{"compound": "TiCoGa5", "space_group": "P4/mmm", "method": "DFT-r2SCAN", "volumetric mass density [g cm⁻³]": 7.24, "ΔE vs. competing phases [meV per atom]": -7, "cohesive energy [eV atom⁻¹]": 3.69, "electronic density of states at the Fermi level N(E_F) [per eV per atom]": 0.35}
{"compound": "CsAlS2", "space_group": "C2/c", "system": "H interstitial (H(i))", "method": "r²SCAN+rVV10, against HSE06's band edges", "donor level of interstitial hydrogen below the conduction-band minimum [eV]": 2.30, "acceptor charge transition level referenced to the VBM [eV]": 2.37, "trap depth of the deepest defect level, relative to the nearest band edge [eV]": 2.30}
{"compound": "Ca2Ru3IrSi4", "space_group": "P42/mcm", "method": "DFT-r2SCAN", "volume per atom [Å³/atom]": 16.8}
{"compound": "C40 TaSi2", "method": "DFT-PBE", "heat of formation [eV atom⁻¹]": -0.48, "lab value": "formation enthalpy = -28.5 kcal/mol (hexagonal, 298 K)"}
{"compound": "ordered Hg0.5Zn0.5O", "space_group": "P42/mmc", "method": "r²SCAN+rVV10", "volumetric mass density [g cm⁻³]": 7.72, "cohesive energy [eV atom⁻¹]": 2.94}
{"compound": "NaSrMgAg", "space_group": "P4/nmm", "method": "DFT-r2SCAN", "volumetric mass density [g cm⁻³]": 3.24, "ΔE vs. competing phases [meV per atom]": 21, "cohesive energy [eV atom⁻¹]": 2.02, "electronic density of states at the Fermi level N(E_F) [per eV per atom]": 0.56}
{"compound": "ScNbO4", "space_group": "P21/c", "system": "no spin", "method": "DFT-r2SCAN", "calculated E_gap [eV]": 2.51, "lab value": "ScNbO4 (monoclinic wolframite-type, P2/c): band gap = 4.8 eV (powder, UV-vis diffuse reflectance)"}
{"compound": "Hf2N2Po", "space_group": "P63/mmc", "method": "DFT-PBEsol", "heat of formation [eV atom⁻¹]": -1.38}
{"compound": "Si: silicon with 1 N and 1 H added, and 3 Si removed, in charge state −2, structure 178d6b", "method": "PBEsol", "ΔE vs. initial structure [eV]": -0.05}
{"compound": "LaRe4Al8", "space_group": "I4/mmm", "system": "H interstitial (H(i))", "method": "DFT-PBE", "binding energy E_b of one inserted H atom [eV]": 0.26, "relaxation volume Ω_rel of an interstitial hydrogen atom [Å^3]": 1.1, "net cell magnetic moment change ΔM for one added H atom [Bohr magnetons]": 0.00}
{"compound": "GaSe, doped with 10^16 cm⁻³ Zn, grown at 450 °C with anion share 0.9", "method": "HSE06 with PBEsol spin-orbit shift", "acceptor ionisation energy [eV]": 0.270}
{"compound": "AcN", "space_group": "Fm-3m", "method": "r²SCAN+rVV10", "volume per atom [Å³/atom]": 21.0}